Calculated properties

Sc2O2Se (space group P-3m1) was studied in DFT-r2SCAN, where its mean electron mass equals 0.77 electron masses.
Within DFT-PBEsol, Ba2PbSnSe3S (space group Pm) (+2% uniaxial strain along [001], other dimensions held) is found to have an energy relative to the unstrained cell of 1.714 meV/atom and a uniaxial stress, positive in tension of 0.851 GPa.
Mo3S5Se (space group P3m1) was studied in HSE06+D3(BJ), where its theoretical band gap equals 1.1 eV.
ScAl4Sb2P3 (space group P1) was studied in DFT-r2SCAN, where its mean electronic relative permittivity equals 9.340 and its long-wavelength refractive index (mean over directions) equals 3.056.
Within DFT-PBEsol, Al₅Ti₃ (space group Pmm2, #25) is found to have a density of 3.599 g/cm³, a mean distance to the nearest neighbour of 2.767 Å, a lattice constant a of 3.819 Å, a lattice constant b of 5.934 Å, a lattice constant c of 5.671 Å and a mean distance from the Ti site to its 12 nearest neighbours of 2.825 Å.
F₂K (space group R3̄m, #166) was studied in DFT-PBEsol (remark: doubtful), where its long-wavelength refractive index (mean over directions) equals 1.600.
Within DFT-r2SCAN, BaCaGe₄S₁₀ (space group P1, #1) (remark: doubtful) is found to have a mean electronic relative permittivity of 7.292 and a long-wavelength refractive index (mean over directions) of 2.700.
Within DFT-r2SCAN, HfZrIn (space group P4/nmm) (-3.6% biaxial strain in the (110) plane) is found to have a lowest optical phonon at the zone centre (negative if imaginary) of 74.63 cm⁻¹.
CoMn₂Sn (space group F4̄3m, #216) (-2.4% axial strain in the [111] direction) was studied in PBEsol+SOC, where its net moment equals 1.9 μB per atom. Experimentally, unstrained CoMn2Sn (F-43m) has a saturation moment per atom of 0.745 μB (polycrystal, 5 K, SQUID).
Within PET-MAD-S 1.6 (machine-learned potential), Au₂CuSc₂Zn (space group I4/mmm, #139) is found to have a bulk modulus of 105 GPa.
Within DFT-HSE06, NiSn₂ (space group Fm3̄m, #225) (remark: doubtful) is found to have a density of states within about 0.4 eV of the Fermi level of 0.274 states/eV per atom.
Ba3LaY3O9 (space group R3) was studied in r²SCAN+D3(BJ), where its mean electronic relative permittivity equals 3.912, its long-wavelength refractive index (mean over directions) equals 1.978 and its birefringence (extraordinary less ordinary index) equals 0.016.
Within optPBE-vdW, BZO (BaZrO₃) (space group I4/mcm, #140) is found to have a theoretical band gap of 3.3 eV. In the lab, BaZrO3 (cubic perovskite, Pm-3m) shows a band gap of 4.74 eV (UV-visible transmittance).
Within DFT (LDA), MgSSe₂TeZn₃ (space group Pm, #6) is found to have an energy of formation of -0.8 eV per atom.
NiCoGe2Si2 (space group R3m) was studied in AM05, where its theoretical band gap equals 0.0 eV.
GeIr₂SnTe₈ (space group P1̄, #2) was studied in DFT-PBEsol, where its energy of formation equals -0.2 eV per atom.